Simulation summary

Formula	Space group	System	measured	Functional	Remark	Volume per atom [Å³ per atom]
D0a Ni3Nb	-	-	volume = 12.32 Å³/atom (diffraction)	PBE	-	12
SrH2	Fm-3m, no. 225	-	SrH2 (Pnma): volume = 14.93 Å³/atom (293 K, diffraction)	PBEsol	-	16
InCuAg2	Pmm2, no. 25	-	-	r2SCAN	-	17
Cu4Ag2NiCo	P4/nmm, no. 129	SL with (m, n) = (2, 2)	-	PBEsol	-	12
rocksalt CaSe	-	-	-	PBEsol	-	25
GaAlY2N4	P3m1, no. 156	SL with (m, n) = (1, 1)	-	PET-MAD-S 1.6 (machine-learned potential)	-	15
alpha-MoSi2	-	-	volume = 13.42 Å³/atom (diffraction)	PBEsol	-	13
Zn3Hg2CdSe3S3	Cm, no. 8	SL with (m, n) = (2, 2)	-	Stillinger-Weber (force field)	-	24
TaCsSe3	P6_3mc, no. 186	-	-	PET-OMat-S (machine-learned potential)	-	33
PtPdGeSi	P2_1, no. 4	SL with (m, n) = (2, 2)	-	PW91	-	16
Sn2Ge2SSe3	Pm, no. 6	SL with (m, n) = (2, 2)	-	rev-vdW-DF2	-	25
SrO2	I4/mmm, no. 139	-	volume = 13.76 Å³/atom (diffraction)	r2SCAN	-	14
ZnCdSSe	R3m, no. 160	-	-	AM05	-	24
W6ReMo	P2/m	2 + 2 superlattice	-	PBEsol	-	16
Mo2SSe3	P3m1, no. 156	-	-	GFN1-xTB (tight binding)	doubtful: it relaxed to a cell whose proportions differ from the given one's by over 8%	20
SbNbCS	Imm2	-	-	SevenNet-0 (machine-learned potential)	doubtful: it relaxed to a cell whose proportions differ from the given one's by over 8%	19
AlBSb2	P-4m2, no. 115	-	-	PBEsol	-	23
4H-Ag	-	-	volume = 18.04 Å³/atom (diffraction)	PET-MAD-S 1.6 (machine-learned potential)	-	17
ZnCd3TeSSe2	Pm, no. 6	SL with (m, n) = (2, 2)	-	PET-OMAD-S+D3(BJ) (machine-learned potential)	-	26
WZrN2	P-3m1, no. 164	-	-	PBE	-	11
Nb2KRbO6	P4mm, no. 99	SL with (m, n) = (1, 1)	-	PBE	-	16
Ga2InAlSb4	P3m1, no. 156	SL with (m, n) = (1, 1)	-	MACE-MPA-0 (machine-learned potential)	-	31
AgAuNi2Pd2Sn2	P3m1	2 + 2 superlattice	-	PBEsol	-	18
SnPbGeSi	P-4m2	2 + 2 superlattice	-	PBEsol	-	29
BaSrTi2O6	P4/mmm	1 + 1 superlattice	-	PET-OMat-S (machine-learned potential)	-	13
Mo2AsPO	P2/m	1 + 1 superlattice	-	PBEsol	-	17
HCaOCl	P6_3mc, no. 186	-	-	SevenNet-0 (machine-learned potential)	-	16
SnAuLu	P6_3mc, no. 186	-	SnAuLu (F-43m): volume = 23.58 Å³/atom (diffraction)	LDA	-	21
CdZn3S2Te2	P3m1	-	-	optB86b-vdW	-	25
full-Heusler AlFe2V	-	-	-	PBEsol	-	11
Y2AuAgO4	P-6m2, no. 187	-	-	SevenNet-0 (machine-learned potential)	-	17
GaLi4BSb2	R-3m, no. 166	SL with (m, n) = (1, 1)	-	PBE	-	17